rVV10 run on MgCd₄Se₃Te₂ [R3m, no. 160] (remark: doubtful: the gap is so narrow that the bands may be crossed or inverted) finished: computed lowest direct bandgap = 0.134 eV
HSE06 run on gallium selenide (Ga₂Se₅) [I4/m, no. 87] finished: computed lowest direct bandgap = 2.371 eV
HSE06 run on NiO₂F₂ [P1̄, no. 2], ε_[010] = -1.2%, uniaxial finished: computed lowest direct bandgap = 2.229 eV
HSE06 run on Sc3In3Ga2N8 [P2/m] finished: computed lowest direct bandgap = 2.578 eV
r²SCAN+D3(BJ) run on Be₂Si₂N₃Sb [C2, no. 5] finished: computed lowest direct bandgap = 2.279 eV
HSE06 run on ZnPbGeO4 [Pmc21] (remark: doubtful) finished: computed lowest direct bandgap = 0.476 eV
B1WC run on 4H-ZnS [P63mc], +1.2% uniaxial strain along [11-20] finished: computed lowest direct bandgap = 3.198 eV; vs experimental value: unstrained ZnS (4H, P63mc): band gap = 3.85 eV
HSE06 run on Pb₂SeTe [Pmmn, no. 59] finished: computed lowest direct bandgap = 0.398 eV; vs experimental value: PbSe0.5Te0.5 (alloy, Fm-3m): band gap = 0.3 eV (300 K, optical gap)
HSE06 run on thortveitite (Sc₂Si₂O₇) [C2/m, no. 12] finished: computed lowest direct bandgap = 6.565 eV
PBEsol run on Zn₄S₃Te [P3m1, no. 156] finished: computed lowest direct bandgap = 0.220 eV
GLLB-SC run on strontium lead sulfide (SrPbS₂) [R3̄m, no. 166] finished: computed lowest direct bandgap = 3.288 eV
HSE06 run on Ca₂TeF₂ [I4/mmm, no. 139], constrained to the Sr₂TeF₂ lattice finished: computed lowest direct bandgap = 2.897 eV
r²SCANh run on calcium tin sulfide (CaSn₂S₃) [I4/mmm, no. 139] (remark: doubtful) finished: computed lowest direct bandgap = 0.715 eV
HSE06 run on InAlS2 [Cc] finished: computed lowest direct bandgap = 1.823 eV
AM05 run on Cd₃STe₂ [Imm2, no. 44], -3% equibiaxial strain in (001), other strain components zero finished: computed lowest direct bandgap = 0.785 eV
DD-r²SCANH run on open-framework Si (Si24), +1% isotropic strain within the (010) plane finished: computed lowest direct bandgap = 1.163 eV; vs experimental value: unstrained Si (Cmcm): smallest direct gap = 1.39 eV (powder, optical absorption edge)
HLE16 run on rhombohedral Bi₂Te₃ [R3̄m, no. 166], ε_[11̄00] = -3.6%, uniaxial finished: computed lowest direct bandgap = 0.951 eV; vs experimental value: unstrained Bi2Te3 (R-3m): smallest direct gap = 0.18 eV
DD-RSH-CAM run on NaHSe [P2₁/m, no. 11] finished: computed lowest direct bandgap = 4.467 eV
HSE06 run on magnesium indium aluminum oxide (MgInAlO₄) [R3m, no. 160], ε_[0001] = +1%, uniaxial finished: computed lowest direct bandgap = 4.497 eV
GLLB-SC run on HfOS [P4/nmm] finished: computed lowest direct bandgap = 2.160 eV
GW (G₀W₀@PBE) run on Al₃BN₂P₂ [P4̄m2, no. 115], +0.8% isotropic strain within the (001) plane finished: computed lowest direct bandgap = 1.403 eV
r²SCAN run on Sc2S2Se [Immm], +2% uniaxial strain along [001] finished: computed lowest direct bandgap = 1.978 eV
PBEsol run on TiSi₂C₃ [P3m1, no. 156], ε_[0001] = -3%, uniaxial finished: computed lowest direct bandgap = 1.360 eV
r²SCAN run on Tl₃SbSe₃ [R3m, no. 160], constrained to the Tl₃AsSe₃ lattice finished: computed lowest direct bandgap = 1.174 eV